{"formula": "Ruddlesden-Popper Sr2TiO4", "case": "+1.5% biaxial (110) strain at constant perpendicular cell length", "xc": "DSH", "calculated energy band gap [eV]": 4.64, "experiment": "unstrained Sr2TiO4 (I4/mmm): band gap 3.25 eV (powder, photoelectrochemical photocurrent spectrum)"}
{"formula": "Ga2Al2AsSb3", "sg": "P3m1, trigonal", "xc": "r²SCAN+SOC", "average volume per atom [Å3/atom]": 27.7}
{"formula": "BaMg2P2", "sg": "P-3m1, trigonal", "xc": "DD-PBE0", "calculated energy band gap [eV]": 1.75}
{"formula": "IrSCl", "sg": "P3m1", "xc": "MACE-MPA-0+D3(BJ) (machine-learned potential)", "average volume per atom [Å3/atom]": 21.2}
{"formula": "Ba4SSe3", "sg": "R-3m", "case": "on the lattice of Pb4SSe3", "xc": "r²SCAN50+SOC", "calculated minimum direct energy gap [eV]": 4.463}
{"formula": "TiGeO4", "sg": "Cmmm, orthorhombic", "xc": "r2SCAN", "average volume per atom [Å3/atom]": 9.9}
{"formula": "1T-TiS2", "sg": "P-3m1", "case": "+3.6% shear strain between [1-100] and [11-20]", "xc": "r²SCAN+D3(BJ)", "lowest zone-center optical phonon frequency (negative if imaginary) [cm-1]": 135.1}
{"formula": "Nb2IrPt5", "sg": "I4/mmm", "case": "-3% uniaxial strain along [100], other dimensions held", "xc": "PET-OMat-S (machine-learned potential)", "strain energy [meV per atom]": 19.65, "axial stress under uniaxial loading (tensile positive) [GPa]": -14.00}
{"formula": "PtIn2", "sg": "Fm-3m, cubic", "case": "uniaxial strain ∥ [110]: +2.25%", "xc": "HSE03+SOC", "lowest zone-center optical phonon frequency (negative if imaginary) [cm-1]": 129.1}
{"formula": "Ge3HfO8", "sg": "P2/m", "xc": "PBEsol", "average volume per atom [Å3/atom]": 10.2}
{"formula": "SrLa2Cu", "sg": "P4mm, tetragonal", "xc": "PBEsol", "Debye temperature ΘD from the average sound velocity [K]": 182.7}
{"formula": "Na2ThAs2", "sg": "P-3m1, trigonal", "xc": "TPSS", "E_f [eV per atom]": -0.89}
{"formula": "Ba2Mg2Sb2O", "sg": "P63/mmc, hexagonal", "xc": "PET-OMat-S (machine-learned potential)", "lowest zone-center optical phonon frequency (negative if imaginary) [cm-1]": 36.64, "average κL at 300 K [W/m-K]": 2.549, "κL perpendicular to c at 300 K [W/m-K]": 2.737, "κL along the c axis at 300 K [W/m-K]": 2.174, "lattice thermal conductivity (κxx + κyy + κzz)/3 at 300 K with one isotope per element [W/m-K]": 2.578}
{"formula": "Na2TlPSe4", "sg": "I-42m, tetragonal", "xc": "HSE06", "lowest zone-center optical phonon frequency (negative if imaginary) [cm-1]": 25.57}
{"formula": "LiMgHgAs", "sg": "F-43m, cubic", "xc": "PBEsol", "E_f [eV per atom]": -0.43}
{"formula": "MoS3", "sg": "P63, hexagonal", "xc": "PET-MAD-S 1.6 (machine-learned potential)", "average volume per atom [Å3/atom]": 20.1}
{"formula": "In5P4Sb", "sg": "Cm, monoclinic", "xc": "GFN1-xTB (tight binding)", "average volume per atom [Å3/atom]": 27.8}
{"formula": "Rb2Mg2PBi", "sg": "P4mm", "xc": "HSE06", "calculated minimum direct energy gap [eV]": 1.268}
{"formula": "In4Bi", "sg": "P-3m1, trigonal", "xc": "r2SCAN", "lowest zone-center optical phonon frequency (negative if imaginary) [cm-1]": 15.06}
{"formula": "BaCaLaNbO6", "sg": "Cm", "xc": "PBEsol", "mean electronic dielectric constant ε∞": 4.866, "long-wavelength refractive index n∞ averaged over polarisation directions": 2.206}
{"formula": "Ba2Ag2SeTeF2", "sg": "P4mm, tetragonal", "xc": "WC", "electron effective mass [m_e]": 0.25}
{"formula": "Hf4TaW3Si4", "sg": "I-42m", "case": "-1.5% biaxial strain in the (001) plane", "xc": "optB88-vdW", "remark": "doubtful", "electronic density of states near the Fermi level (within about 0.4 eV) [states/eV per atom]": 0.444}
{"formula": "Zr2PtPdSi2", "sg": "Pmn21", "xc": "LDA", "E_f [eV per atom]": -1.18}
{"formula": "LaAgF4", "sg": "P4/mmm, tetragonal", "xc": "WC", "E_f [eV per atom]": -3.09}
{"formula": "LuSbCl6", "sg": "C2, monoclinic", "xc": "r2SCAN", "remark": "doubtful: it includes the strain energy of another functional's geometry", "E_f [eV per atom]": -1.77}
{"formula": "Ti6ZnSi", "sg": "Pm-3, cubic", "xc": "r2SCAN", "average volume per atom [Å3/atom]": 15.7}
{"formula": "La2W2O9", "sg": "P-1", "xc": "PBEsol", "average volume per atom [Å3/atom]": 13.3, "experiment": "volume 13.37 Å³/atom (293 K, diffraction)"}
{"formula": "V2IrCu", "sg": "P4/mmm, tetragonal", "xc": "PBEsol", "remark": "without LO-TO splitting", "highest Γ-point phonon frequency [cm-1]": 276}
{"formula": "KRh2P2", "sg": "I4/mmm, tetragonal", "xc": "BEEF-vdW", "electronic density of states near the Fermi level (within about 0.2 eV) [states/eV per atom]": 0.376}
{"formula": "Hf2Sn3S10", "sg": "P-3m1, trigonal", "xc": "r2SCAN", "hole conductivity effective mass (directional harmonic mean) [m_e]": 1.027}
{"formula": "Pt5Zn", "sg": "Cmmm, orthorhombic", "xc": "PBEsol", "average volume per atom [Å3/atom]": 14.7}
{"formula": "Ba3SrO4", "sg": "Cmmm, orthorhombic", "xc": "rigid-ion Morse (force field)", "average volume per atom [Å3/atom]": 19.8}